In3Ga5P2As6 (R3m) (-0.8% biaxial strain in the (0001) plane) was studied in MACE-MPA-0+D3(BJ) (machine-learned potential), where its atomic volume equals 24.1 Å^3/atom.
As measured, SrAl2O4 (P21) at ambient pressure has a volume of 13.71 Å³/atom (diffraction). Within r2SCAN, SrAl2O4 (Pnma) (at 2.5 GPa) is found to have an atomic volume of 10.0 Å^3/atom.
RbCuSeTe2 (C2/c, #15) was studied in PBEsol, where its atomic volume equals 29.1 Å^3/atom.
InAl2Bi3 (Imm2, #44) was studied in r²SCAN+D3(BJ), where its atomic volume equals 33.7 Å^3/atom.
Within r2SCAN, ordered Ta0.25Nb0.75Pd (I4/mmm, #139) is found to have an atomic volume of 16.1 Å^3/atom.
LaSeO3Cl (P2_1/m, #11) was studied in r2SCAN, where its atomic volume equals 23.6 Å^3/atom.
YRuCu (Imma, #74) was studied in HSE06, where its atomic volume equals 17.1 Å^3/atom.
CaRh4P3 (P4/mmm, #123) was studied in r2SCAN, where its atomic volume equals 15.0 Å^3/atom.
AuNi2In (F222, #22) was studied in vdW-DF-cx, where its atomic volume equals 14.4 Å^3/atom.
In the lab, Cl (Cmce) at ambient pressure shows a volume of 29.12 Å³/atom (160 K, diffraction). Cl (Fmmm, #69) (under 2 GPa) was studied in SevenNet-0+D3(BJ) (machine-learned potential) (remark: doubtful: it relaxed to a cell whose proportions differ from the given one's by over 8%), where its atomic volume equals 23.4 Å^3/atom.
B6AsP3Sb2 (P1, #1) was studied in PBEsol, where its atomic volume equals 13.7 Å^3/atom.
Zn2TiGeO6 (R3) was studied in PBEsol, where its atomic volume equals 9.8 Å^3/atom.